Q: What does r²SCAN give for La2MgPt3Ga4 in P-4m2?
A: The width of hyperbolic range is 0.00 eV and the mean interband ε2 from 800 to 2500 nm is 38.

Task: estimate the r²SCAN result for orthorhombic LaNi$_{3}$Ir$_{2}$ in #65.
Answer: interband ε2 (0.5 eV) 103, interband ε2 (0.75 eV) 65, interband ε2 (1 eV) 59, interband ε2 (1.25 eV) 48, interband ε2 (1.5 eV) 36 and interband ε2 (2 eV) 29

Q: What does r²SCAN give for MgIrGe in P4/nmm?
A: The absorption of a small sphere in water (400 to 700 nm) is 16 μm²/μm³ and the absorption of a small sphere in water (700 to 1350 nm) is 8.2 μm²/μm³.

Q: What does r²SCAN give for Cu2Au6In in C2/m?
A: The permittivity at 633 nm (ε1) is -12 and the permittivity at 633 nm (ε2) is 5.6.

Task: estimate the r2SCAN+rVV10 result for cubic ordered GaSb$_{0.75}$As$_{0.25}$ in #215.
Answer: bulk over shear modulus 1.60, longitudinal sound speed 4.43 km/s, transverse sound speed 2.59 km/s, mean sound speed 2.87 km/s, Debye temperature 285 K and minimum lattice thermal conductivity 0.59 W/(m K)

Task: estimate the r²SCAN result for Sc2HfAs2 in P4/mbm.
Answer: plasma frequency 2.52 eV, rms Fermi velocity 3.21 ×10⁵ m/s, resistivity times mean free path 26.2 ×10⁻¹⁶ Ω m², lowest plasma frequency 2.25 eV, highest plasma frequency 2.97 eV and resistivity times mean free path along best axis 18.1 ×10⁻¹⁶ Ω m²

Task: estimate the r2SCAN shifted to the HSE06 gap result for rhombohedral K$_{2}$Cd(CO$_{3}$)$_{2}$ in #166.
Answer: refractive index at long wavelengths 1.62, electronic permittivity 2.64, refractive index at 589 nm 1.64, birefringence at long wavelengths 0.148, birefringence at 589 nm 0.158 and Abbe number 59

Task: estimate the r2SCAN+rVV10 result for monoclinic C$_{6}$H$_{16}$N$_{4}$O$_{6}$ in #14.
Answer: volume 7.8 Å³/atom
Measurements on C6H16N4O6 (P21/c) find a volume of 8.22 Å³/atom (150 K, diffraction).

Q: What does r²SCAN give for tetragonal UNiSb$_{2}$ in #129?
A: The largest spin moment within a sphere is 2.40 μB.

Q: What does HSE give for monoclinic Ac$_{2}$SbH$_{3}$ in #12?
A: The calculated band gap is 1.41 eV.

Task: estimate the HSE result for cubic Fr$_{2}$RbGdCl$_{6}$ in #225.
Answer: calculated band gap 6.17 eV

Q: What does r2SCAN+rVV10 give for tetragonal Tl$_{2}$PtBrCl$_{5}$ in #107?
A: The distance to the next valence band is 0.00 eV.

Task: estimate the r2SCAN+rVV10 result for PdSiTe4 in Cmc21.
Answer: volume 28.1 Å³/atom

Task: estimate the r²SCAN result for gamma-Si3N4 in Fd-3m.
Answer: distance to the next valence band 0.00 eV

Q: What does r2SCAN+rVV10 give for SnSiSe3 in P-31m?
A: The volume is 25.6 Å³/atom.

Task: estimate the r²SCAN result for orthorhombic Ta$_{4}$Mn$_{3}$Fe in #47.
Answer: absorption of a small sphere in water (400 to 700 nm) 7.3 μm²/μm³ and absorption of a small sphere in water (700 to 1350 nm) 2.8 μm²/μm³

Q: What does r²SCAN give for cubic Pt$_{7}$Ge in #225?
A: The absorption of a small sphere in water (400 to 700 nm) is 13 μm²/μm³ and the absorption of a small sphere in water (700 to 1350 nm) is 2.9 μm²/μm³.

Q: What does r2SCAN+rVV10 give for monoclinic Rb$_{2}$TlLaCl$_{6}$ in #14?
A: The electrons per atom (filled shells, La 4f) is 0.2, the band centre from the valence band top (filled shells, La 4f) is -1.30 eV, the electrons per atom (filled shells, Cl 3p) is 5.6 and the band centre from the valence band top (filled shells, Cl 3p) is -1.56 eV.

Task: estimate the r²SCAN result for HfZrCo in Fmmm.
Answer: quadrupole coupling size (Zr) 39.9 MHz, highest NQR line (Zr) 10.8 MHz, field gradient Vzz (Co) -2.22 ×10²¹ V/m², field gradient's asymmetry (Co) 0.24, quadrupole coupling size (Co) 22.5 MHz and highest NQR line (Co) 4.80 MHz

Q: What does r²SCAN give for orthorhombic Li$_{7}$Ca$_{2}$CuN$_{4}$ in #44?
A: The electron effective mass is 0.35 m_e.

Q: What does r²SCAN give for tetragonal MnZnGa$_{2}$ in #123?
A: The quadrupole coupling size (Zn) is 6.29 MHz, the highest NQR line (Zn) is 1.89 MHz, the field gradient Vzz (Ga) is 4.26 ×10²¹ V/m², the field gradient's asymmetry (Ga) is 0.36, the quadrupole coupling size (Ga) is 17.6 MHz and the highest NQR line (Ga) is 9.01 MHz.

Q: What does r²SCAN give for triclinic CaZrGeO$_{5}$ in #2?
A: The mean Bader basin volume (Ca) is 12.4 Å³, the mean Bader basin volume (Zr) is 10.0 Å³, the mean Bader basin volume (Ge) is 7.9 Å³ and the mean Bader basin volume (O) is 15.2 Å³.

Q: What does r²SCAN give for Na2CdGe2S6 in Cc?
A: The gap slope with pressure is 43.9 meV/GPa, the calculated gap slope with log volume is -1.11 eV, the calculated least direct gap slope with log volume is -1.11 eV and the hydrostatic bulk modulus is 25.2 GPa.

Task: estimate the r²SCAN result for tetragonal bismuth oxide (Bi$_{2}$O$_{3}$) in #137.
Answer: distance to the next valence band 0.00 eV

Task: estimate the r²SCAN result for tetragonal V$_{3}$RhAu in #107.
Answer: calculated band gap with spin-orbit coupling 0.00 eV

Q: What does r²SCAN give for tetragonal Ti$_{4}$Ir$_{5}$Al in #123?
A: The permittivity at 633 nm (ε1) is 12 and the permittivity at 633 nm (ε2) is 15.

Task: estimate the r2SCAN+rVV10 result for K2RhBr2Cl4 in I4/mmm.
Answer: mean Bader basin volume (K) 21.2 Å³, mean Bader basin volume (Rh) 13.0 Å³, mean Bader basin volume (Br) 31.9 Å³ and mean Bader basin volume (Cl) 28.4 Å³

Task: estimate the r2SCAN+rVV10 shifted to the HSE06 gap result for monoclinic AgPb$_{2}$IBr$_{4}$ in #12.
Answer: refractive index at 589 nm (at 25° from c) 2.45, refractive index at 589 nm (at 48° from a) 2.68 and refractive index at 589 nm (along b) 2.69

Q: What does r2SCAN+U give for orthorhombic Rb$_{2}$CuZnF$_{6}$ in #47?
A: The formation energy is -2.59 eV/atom.

Task: estimate the r²SCAN result for tetragonal ZrNbAl$_{6}$ in #123.
Answer: states at the Fermi level per eV per atom of its element (Zr 4d) 0.55, states at the Fermi level per eV per atom of its element (Nb 4d) 0.65 and states at the Fermi level per eV per atom of its element (Al 3p) 0.076

Task: estimate the r²SCAN result for cubic MgCoRhGe in #216.
Answer: magnetic moment 0.00 μB/atom

Task: estimate the r²SCAN result for tetragonal SrIr$_{2}$Sn$_{2}$ in #139.
Answer: states at the Fermi level 0.28 per eV per atom